DFT results

When AgCdSb₃ (I4mm, tetragonal) is calculated with r2SCAN (remark: doubtful), the density of electronic states g(E) within roughly 0.2 eV on either side of the Fermi level is 0.393 states/eV per atom.
We ran PBE on InN (P63/mmc) and found that its G_H is 33.15 GPa, its polycrystalline Young's modulus (Hill) is 92.53 GPa, its E − E_WZ is 376.0 meV per atom and its Hill-averaged Poisson ratio is 0.396.
We ran PBE on Hf₂Ti₂CN₃ (Pmm2, orthorhombic) (+3% (010) biaxial strain) and found that its computed bandgap energy is 0.00 eV.
When half-Heusler LiZnP (uniaxially strained by +0.75% along [110]) is calculated with SCAN (remark: doubtful), the conduction-band effective mass is 0.32 m0.
When Zn2InAlO5 (P63/mmc) is calculated with r2SCAN, the ε(0) is 9.5.
We ran SevenNet-0 (machine-learned potential) on YSc2InN4 (P4/mmm) and found that its G_H is 93.68 GPa, its polycrystalline Young's modulus (Hill) is 241.9 GPa, its second-order elastic constant C11 is 309.7 GPa, its second-order elastic constant C12 is 132.1 GPa, its second-order elastic constant C13 is 135.5 GPa and its second-order elastic constant C33 is 312.7 GPa.
We ran HSE06@PBE on BAl3As4 (Amm2) (+3% biaxial strain in the (100) plane, other dimensions held) and found that its computed bandgap energy is 0.90 eV.
When GeNb₃C₃Sn (P3m1, trigonal) is calculated with r2SCAN, the density of electronic states g(E) within roughly 0.2 eV on either side of the Fermi level is 0.443 states/eV per atom.
We ran MACE-MPA-0 (machine-learned potential) on rock-salt YSe (Fm-3m) (+2.4% biaxial strain in the (001) plane) and found that its volume is 25.1 Å3/atom. When unstrained YSe (Fm-3m) is measured, the volume is 23.76 Å³/atom (diffraction).
We ran PBE on Ba2HfPbO6 (P4/mmm) (remark: doubtful: the gap is so narrow that the bands may be inverted) and found that its conduction-band effective mass is 0.16 m0.
When ordered Ge₀.₅SiSn₀.₅C (Imm2, orthorhombic) (at p = 3 GPa) is calculated with LDA, the volume is 14.5 Å3/atom.
We ran LDA (VWN) on BiSbSe2Te (R3m) (+2.4% biaxial strain in the (0001) plane, other dimensions held) and found that its computed minimum vertical band gap is 0.279 eV. Experimentally, unstrained BiSbSe2Te (tetradymite solid solution, R-3m) has a band gap of 0.3 eV (77 K, scanning tunneling spectroscopy).
We ran LDA on CsKO (F4̄3m, cubic) (-0.8% (111) biaxial strain) (remark: without LO-TO splitting) and found that its highest-frequency Γ mode without LO–TO splitting is 195 cm^-1.
When Na2PO8F (P3) is calculated with WC (remark: doubtful), the density of electronic states g(E) within roughly 0.4 eV on either side of the Fermi level is 0.830 states/eV per atom.
We ran PET-OMAD-S (machine-learned potential) on ordered In₀.₇₅Ga₀.₂₅Te₀.₇₅Se₀.₂₅ (Immm, orthorhombic) (uniaxially strained by +0.8% along [100]) and found that its strain energy per atom is 0.327 meV per atom and its applied uniaxial stress (σ > 0 for tension) is 0.476 GPa.
We ran PBEsol on Cs₂SiF₆ (Fm3̄m, cubic) (uniaxially strained by -2% along [111]) (remark: without LO-TO splitting) and found that its highest-frequency Γ mode without LO–TO splitting is 703 cm^-1. Experiment gives unstrained Cs2SiF6 (Fm-3m) a highest zone-centre phonon of 723 cm⁻¹ (powder, infrared absorption in Nujol mull).